Measurements on unstrained Li3N (P6/mmm) find a band gap of 2.2 eV (300 K). We ran BLYP on β-lithium nitride (+4.5% shear, axes [11-20] and [1-100]) and found that its calculated band gap is 1.5 eV. We ran SOGGA on tetragonal Ga8 Pb1 in I4/mmm and found that its volume is 19 Å³ per atom. When monoclinic Bi1 Nb1 O6 Sr2 in C2/m (constrained to the Ba2BiNbO6 lattice) is calculated with OFR2, the calculated smallest direct gap is 2.229 eV. When tetragonal Co1 Fe1 Ni2 in I-4m2 is calculated with DFT (r2SCAN), the formation energy is -0.1 eV per atom. We ran hybrid DFT (HSE06) on tetragonal Bi1 In3 Te2 in I4/mmm and found that its density of states within about 0.2 eV of the Fermi level is 0.331 states/eV per atom. We ran PET-MAD-S 1.6 (machine-learned potential) on cubic Cd1 Pd7 in Fm-3m (remark: without LO-TO splitting) and found that its highest zone-center phonon frequency is 223 cm⁻¹. We ran SG4 on hexagonal As2 Cd1 Fr2 Zn1 in P-6m2 (+1% equibiaxial strain in (0001)) and found that its energy relative to the unstrained cell is 1.753 meV/atom and its mean in-plane stress, positive in tension is 0.929 GPa. We ran MS2 on tetragonal Rh1 Sc5 Zn4 in P4/mmm and found that its density of states within about 0.2 eV of the Fermi level is 0.758 states/eV per atom. When WCrPt6 in Pmm2 is calculated with PET-OMat-S (machine-learned potential), the shear modulus (Hill average) is 79.57 GPa, the Young's modulus (Hill average) is 215.6 GPa, the highest zone-centre vibration of the computed cell is 206.3 cm⁻¹, the Poisson's ratio (Hill average) is 0.355, the longitudinal speed of sound in a polycrystal is 4.298 km/s and the transverse speed of sound in a polycrystal is 2.038 km/s. When cubic Cu7 Hg1 in Fm-3m is calculated with DFT (LDA), the formation energy is 0.1 eV per atom. When orthorhombic C6H13ClN2 in Cmc2_1 (at a pressure of 3 GPa) is calculated with rVV10 (remark: doubtful: two programs disagree under rVV10), the hole mass (harmonic mean over directions) is 4.990 m_e. When orthorhombic F2 Sn1 Sr3 in Cmcm (at a pressure of 1 GPa) is calculated with GW (G₀W₀@PBEsol), the onset of strong absorption (10 per μm) is 1.775 eV, the reflectance at 589 nm is 47.79 %, the refractive index at 589 nm is 3.883, the extinction coefficient at 589 nm is 2.430, the refractive index at 193 nm is 0.900 and the extinction coefficient at 193 nm is 1.092. In the lab, Ca2CuO3 (Immm) at ambient pressure shows a volume of 12.56 Å³/atom (diffraction). We ran DFT (r2SCAN) on orthorhombic Ca2CuO3 (dicalcium cuprate) in Immm (at a pressure of 15 GPa) and found that its volume is 11 Å³ per atom. When Mg2HgZn2Se5 in R3m is calculated with SevenNet-l3i5 (machine-learned potential), the shear modulus (Hill average) is 17.43 GPa, the Young's modulus (Hill average) is 46.53 GPa, the elastic constant C11 is 73.39 GPa, the elastic constant C12 is 34.36 GPa, the elastic constant C13 is 30.47 GPa and the elastic constant C33 is 83.99 GPa. When Nb4MnCrB4 in P4/m is calculated with DFT (PBEsol), the lowest optical phonon at the zone centre (negative if imaginary) is 151.5 cm⁻¹. We ran DFT (r2SCAN) on monoclinic Cd2 S1 Se3 Sn1 in Cm (+2.4% uniaxial strain parallel to [001]) and found that its volume is 29 Å³ per atom.